We ran PBE+D3(BJ) on neutral antisite copper on the tin sublattice in SnCuO₂ (P4mm, #99) (relative to the pure elements, supercell of 32 atoms) and found that its formation energy E_f is 1.96 eV.

We ran r²SCAN on a (111)-oriented Fe surface (Fm3̄m, #225) (slab thickness = 15.7 Å) (remark: doubtful) and found that its density of states within about 0.2 eV of the Fermi energy is 1.765 states/eV per atom.

When HfWN₂ (P6̄m2, #187) is calculated with PET-OMat-S (machine-learned potential), the bulk modulus B is 307 GPa.

When an isolated sheet of Bi₂Sb₂SeSTe₄ is calculated with AM05 (remark: doubtful), the CBM depth below vacuum is 4.98 eV.

When the (001) surface of V2NbTa2C5 (Immm) (15.3 Å film) is calculated with PBEsol, the γ_surf is 3.79 J/m^2.

When a neutral vacant niobium site in KNbO₃ (Amm2, #38) (-1% biaxial strain in the (100) plane, 30-atom supercell) is calculated with PBEsol, the total spin magnetic moment of the cell is 1 Bohr magnetons and the largest single-site spin moment (m_max) is 0.299 Bohr magnetons.

When a (100)-oriented InAlN₂ surface (Pmn2₁, #31) (slab thickness = 9.9 Å) is calculated with LDA, the valence band maximum below the vacuum level is 5.87 eV.

We ran r²SCAN on a (010)-oriented HfTiN₂ surface (C2/m, #12) (slab thickness = 4.6 Å) and found that its computed VBM–CBM gap is 0.00 eV.

When the (001) surface of CrB-type CaSi (Cmcm) (7.8 Å film) is calculated with PW91, the vacuum work function is 3.46 eV.

When a (101)-oriented ThCr2Si2-type LaCo₂P₂ surface (I4/mmm, #139) (slab thickness = 7.1 Å) is calculated with PBEsol, the net magnetization is 0.00 μ_B/atom.

We ran LDA on a (0001) slab of AgCu₃O₂ (slab thickness of about 12 Å, surface indexed in the ordered cell) and found that its valence band maximum below the vacuum level is 5.75 eV.

When the (100) surface of β-Ga2O3 (C2/m) (12.1 Å film) is calculated with RPBE, the valence band maximum below the vacuum level is 6.92 eV.

Experimentally, ZnTe (F-43m) has a volume of 28.08 Å³/atom (diffraction). When ZnTe is calculated with MACE-MPA-0 (machine-learned potential), the V/N is 29.9 Å3/atom.

We ran PBEsol on a (110)-oriented CoNiGeSi surface (Pmm2, #25) (slab thickness = 4.4 Å) and found that its γ_surf is 1.29 J/m^2.

When the (010) surface of CuGaSeTe (Cc) (4.1 Å film) is calculated with PBEsol, the average nearest-neighbor distance ⟨dNN⟩ is 2.399 angstrom, the geometric slab thickness excluding atomic radii is 2.641 angstrom and the minimum distance between any two atoms is 2.325 angstrom.

In experiments on PdTe2 (P-3m1), the volume is 23.90 Å³/atom (113 K, diffraction). When PdTe₂ (Pa3̄, #205) is calculated with PBEsol, the V/N is 23.7 Å3/atom.